compound, symmetry, functional, result, expt.
triclinic Cl1 Li1 O3 S1, P1, DFT-r2SCAN, elastic shear modulus 4.2 GPa; Young's modulus E 10 GPa, -
orthorhombic Ga1 Rh1 Y1, Pnma, DFT-PBE, density 7.55 g/cm3; formation energy ΔE_cp relative to the most competing phases -64 meV atom⁻¹; cohesive energy 5.06 eV/atom; density of states at the Fermi energy 0.62 per eV per atom, -
tetragonal Ag1 Cs4 F5, I4, DFT-r2SCAN, formation enthalpy -2.48 eV/atom, -
tetragonal Ca2 Fe4 O9 Sr2, I4/mmm, DFT-r2SCAN, magnetization M 0.00 μB per atom, -
monoclinic Mn1 O7 S1 V1, P2_1, r2SCAN+U+rVV10, density 3.01 g/cm3; formation energy ΔE_cp relative to the most competing phases 42 meV atom⁻¹, -
trigonal Hf1 Lu1 O6 Sb1, P312, DFT-HSE06, calculated direct gap E_g^dir 5.11 eV; density 8.17 g/cm3, -
monoclinic Li4 Na2 O7 Si2, C2, DFT-r2SCAN, V/N 11.0 Å^3/atom, -
monoclinic C1 Mn2 O4, Cc, r2SCAN+U, calculated bandgap energy 2.81 eV, -
trigonal F3 H3 Mg5 Ni4 O9, P3m1, r2SCAN+U, magnetization M 0.00 μB per atom, -
hexagonal tin monoselenide (SnSe), P6_3mc, DFT-r2SCAN, V/N 30.8 Å^3/atom, SnSe (Fm-3m): volume = 27.27 Å³/atom (diffraction)
orthorhombic Ge1 Hf1 Ni1, Pnma, DFT-PBE, bulk modulus B 159 GPa, -
Ho5Ni3Be, C2/m, DFT-r2SCAN, V/N 20.9 Å^3/atom, -